HSEsol predicts that Ag₈In₈OSe₈Te₇ [C2, monoclinic] has a calculated band gap of 0.68 eV.
HSE06 gives Cu2GeTe2Se [Imm2] a calculated band gap of 0.00 eV.
r²SCAN+rVV10 predicts that Se₃₆SnW₁₇ [P6̄m2, hexagonal] has a calculated band gap of 0.26 eV.
In the lab, Cu2ZnGeS4 (I-4) shows a band gap of 2.11 eV (10 K, optical transmission). HSE06 predicts that kesterite Cu2ZnGeS4 [I-4] has a calculated band gap of 1.91 eV.
In experiments on Ag2CrO4 (Pnma), the band gap is 1.76 eV (orthorhombic, powder, UV-vis diffuse reflectance). HSE06 gives Ag2CrO4 [Pnma] a calculated band gap of 2.93 eV.
HSE06 gives Sc2SnTe4 [C2/m] a calculated band gap of 0.36 eV.
r²SCAN+rVV10 predicts that GeTeTh [I4/mmm, tetragonal] has a calculated band gap of 0.00 eV.
HSE06 gives Br₁₆Ge₅Mn₃ [Cm, monoclinic] a calculated band gap of 3.63 eV.